[GGA-PBE] Mo2W3 in C2/m, No. 12, (100) facet, 12.8 Å film: work function Φ = 4.32 eV
[GGA-PBE] Zn5CdS3Se3 in P3m1, No. 156, Sb(S) (site 2 of 3), 1 in 9 (remark: doubtful: the moment doesn't fit the electron count, so bands are partly filled on this k-mesh): total spin moment m_s of the cell = 0.556 Bohr magnetons, maximum atom-resolved spin moment = 0.245 Bohr magnetons
[r²SCAN] NbTaAl2O8 in Cmmm, No. 65: average volume per atom = 10.3 Å^3/atom
[GGA-PBE] NaLiTaNbO6 in R3: B_0 = 102 GPa
[HSEsol] NaYbS2 in R-3m, (11-20) surface, 3.9 Å film (remark: 4f levels left out): theoretical band gap E_g = 4.01 eV [expt.: bulk NaYbS2 (R-3m): band gap = 2.7 eV (optical absorption)]
[r²SCAN] Mg2STe in P3m1, No. 156, (11-20) facet, 8.6 Å film (remark: doubtful: it includes the strain energy of another functional's geometry): surface energy γ = 0.36 J/m2
[r2SCAN+rVV10] Sn2Ge3Si7 in P3m1, No. 156, neutral V(Ge) (site 2 of 3), 36-atom cell, from the pure elements (remark: doubtful: it includes the strain energy of another functional's geometry): energy of formation = 3.74 eV
[MS2] SnGe7Si4 in P3m1, No. 156: formation energy per atom = 0.09 eV atom⁻¹
[LDA] AuSn4 in Ccce, (110) surface, 5.7 Å film: work function Φ = 4.49 eV
[MACE-MPA-0 (machine-learned potential)] Na4BrCl3 in Pm-3m, No. 221: θ_D from elastic constants = 271.6 K
[MS2] TaWTiC3 in Pm, No. 6, neutral V(Ta) (site 1 of 2), 24-atom cell: DOS near E_F (about ±0.4 eV) = 0.315 states/eV per atom
[GGA-PBEsol] WZrTe8 in P422, No. 89, (100) facet, 19.4 Å film: surface energy γ = 0.22 J/m2
[GGA-PBEsol] ferroelectric LiNbO3 in R3c, (11-20) surface, 7.7 Å film: average nearest-neighbor distance = 1.883 angstrom, vertical distance between the film's topmost and bottommost nuclei = 7.951 angstrom, min. internuclear distance = 1.759 angstrom
[GGA-PBE] SnGeO4 in Cmmm, No. 65, neutral V(Sn), 24-atom cell, from the pure elements (remark: doubtful: it includes the strain energy of another functional's geometry): energy of formation = 10.52 eV
[MACE-MPA-0+D3(BJ) (machine-learned potential)] PtSiSe2TeS in Cm, No. 8, freestanding sheet, 1 layer: cleavage energy = 0.48 J/m2
[HSE03] CrSBr in Pmmn, No. 59, freestanding sheet, 2 layers: theoretical band gap E_g = 1.69 eV [expt.: CrSBr (Pmmn): optical gap = 1.32 eV (film, 7 layers, 4 K, micro-photoluminescence)]
[LAK] Ge3Si3N8 in R-3m, No. 166, neutral Si(Ge), 28-atom cell: theoretical largest E_g near the Fermi energy = 2.634 eV, theoretical HOMO-LUMO energy gap ΔE_HL = 2.634 eV
[r²SCAN] NiW in P4/mmm, (110) surface, 5.6 Å film: work function Φ = 4.35 eV
[r²SCAN] Sn2AsP in P4/mmm: average volume per atom = 22.6 Å^3/atom
[LDA] Ga2InAlO6 in Cm, No. 8: average volume per atom = 10.7 Å^3/atom
[GGA-PBEsol] AlGaN2, film, in (11-20) orientation,, about 8 Å thick, with In for the outermost Al: theoretical lowest direct bandgap = 1.424 eV
[r²SCAN] Pt5Y in P6/mmm, No. 191, Sc(Y), 1 in 6: lattice parameter along the a axis = 5.302 angstrom, unit-cell edge length c = 4.432 angstrom, mean distance between the dopant and its 18 nearest neighbours = 3.302 angstrom, relative variation of the volume per atom = -0.479 %
[GGA-PBEsol] rutile WO2, (110) facet, 14.0 Å film: average nearest-neighbor distance = 1.952 angstrom, vertical distance between the film's topmost and bottommost nuclei = 13.74 angstrom, min. internuclear distance = 1.844 angstrom
[MACE-MPA-0 (machine-learned potential)] PbSn2O4 in P4_2/mbc, No. 135: formation energy per atom = -1.28 eV atom⁻¹